ZrIBr2 in Ama2, no. 40, Te_I, 1 out of 8; rVV10; density of states within about 0.4 eV of the Fermi level 0.439 states/eV per atom
L12 Ni3Si, Cd_Si, 1 out of 8; PET-OMAD-S (machine-learned potential); substitution energy 2.59 eV
BeCu2Cl4 in I-42m, no. 121, Be_Cu[0], 35-atom supercell, referenced to the pure elements; BEEF-vdW (remark: doubtful: it includes the strain energy of another functional's geometry); formation energy 0.98 eV
Rh2Pt in Pnma, no. 62, (100) surface plane, 5.4-Å-thick slab; r2SCAN; mean distance to the nearest neighbour 2.595 Å; distance between the film's outermost nuclei 3.824 Å; shortest distance between two atoms 2.559 Å
Sr2TaNbO6 in Fm-3m, no. 225; mBEEF; density of states within about 0.4 eV of the Fermi level 0.257 states/eV per atom
HgZnSSe in Pm, neutral S vacancy (next to 3 Hg and 1 Zn), 32-atom cell, from the pure elements; PBEsol; formation energy 1.35 eV
Ni4AgAl5 in P4/mmm, no. 123; r2SCAN+rVV10; density of states within about 0.2 eV of the Fermi level 0.356 states/eV per atom
columbite TiO2, Pb_Ti, 1 out of 8; PBEsol; calculated widest gap near the Fermi level 2.066 eV; calculated gap between filled and empty levels 2.066 eV [measured: TiO2 (Pbcn): band gap 3.18 eV (powder, nanostructure, valence-loss EELS and UV-VIS diffuse reflectance)]
Sn2PtS6 in C2/m, no. 12; rVV10; lowest optical phonon at the zone centre (negative if imaginary) 63.35 cm⁻¹
Au5AgZn4 in P4/mmm, no. 123, Sn_Zn (8-fold site), 1 out of 16; r2SCAN; density of states within about 0.4 eV of the Fermi level 0.248 states/eV per atom
In5GaAs2Sb4 in Pm, no. 6; r2SCAN+SOC; density of states within about 0.4 eV of the Fermi level 0.476 states/eV per atom
Hf2NbCN2 in I4mm, no. 107, (110) surface plane, 11.2-Å-thick slab; HSE06; work function 2.68 eV